{"compound": "(11-20) hexagonal Ni2AsBi surface", "space_group": "P-6m2, No. 187", "system": "5.7 Å thin film", "method": "PBEsol", "work function Φ [eV]": 4.5}
{"compound": "YN", "system": "(001) film, about 15 Å thick, with Ti for the outermost Y", "method": "PBEsol", "remark": "doubtful", "work function Φ [eV]": 3.6}
{"compound": "(111) L12 Fe3Ni surface", "system": "10.0 Å thin film", "method": "PBE", "work function Φ [eV]": 4.7}
{"compound": "(010) monoclinic Li3Mg2 surface", "space_group": "C2/m, No. 12", "system": "9.6 Å thin film", "method": "RPBE", "work function Φ [eV]": 3.2}
{"compound": "(11-20) trigonal GaAl2N3 surface", "space_group": "P-3m1, No. 164", "system": "4.4 Å thin film", "method": "r2SCAN", "work function Φ [eV]": 4.5}
{"compound": "(110) cubic PbGe surface", "space_group": "F-43m, No. 216", "system": "13.7 Å thin film", "method": "PBE", "work function Φ [eV]": 4.3}
{"compound": "(11-20) hexagonal ThAl2 surface", "space_group": "P6/mmm, No. 191", "system": "4.4 Å thin film", "method": "BLYP", "work function Φ [eV]": 3.6}
{"compound": "(110) α-WB surface", "space_group": "I41/amd, No. 141", "system": "5.6 Å thin film", "method": "PBE", "work function Φ [eV]": 4.7}
{"compound": "(311) face-centered cubic Ru surface", "system": "4.6 Å thin film", "method": "optB88-vdW", "work function Φ [eV]": 5.0, "experiment": "Ru (P63/mmc): work function = 4.52 eV (mean of literature values, surface cleanliness less certain)"}
{"compound": "ordered HfTe1.5S1.5", "system": "neutral Te on the S site (site 1 of 3) in a sheet, in-plane strain ε_xx = ε_yy = +1%, 32 atoms per cell", "method": "r2SCAN", "remark": "doubtful", "work function Φ [eV]": 4.9}
{"compound": "PdAuSn8", "space_group": "C222", "system": "(010) surface, 5.8 Å film", "method": "r2SCAN", "work function Φ [eV]": 4.2}
{"compound": "(111) bcc Fe surface", "space_group": "Im-3m, No. 229", "system": "6.5 Å thin film", "method": "PBE", "work function Φ [eV]": 4.0, "experiment": "work function = 4.81 eV ((111) face)"}
{"compound": "CsCl-type MgPd", "space_group": "Pm-3m", "system": "(110) surface, 9.0 Å film", "method": "PBEsol", "work function Φ [eV]": 3.8}
{"compound": "(110) B2 HfCo surface", "system": "11.2 Å thin film", "method": "PBE", "work function Φ [eV]": 3.9}
{"compound": "rhombohedral NbSSe", "space_group": "R3m, No. 160", "system": "atomically thin sheet, number of layers: 2", "method": "PBE+D3(BJ)", "remark": "doubtful", "work function Φ [eV]": 5.6}
{"compound": "monoclinic Hf2TaS5Se", "space_group": "Cm, No. 8", "system": "atomically thin sheet, 1-layer", "method": "PBE+D3(BJ)", "remark": "doubtful", "work function Φ [eV]": 5.1}